LT-TiPtGe: theory against experiment

### Lattice constant a
| source | value | notes |
|---|---|---|
| LDA | 5.872 Å | calculated |
| r2SCAN | 5.95 Å | calculated |
| HSE06 | 5.93 Å | calculated |
| PBE | 5.988 Å | calculated |
| PBEsol | 5.918 Å | calculated |
| measured | 5.935 Å | powder, diffraction |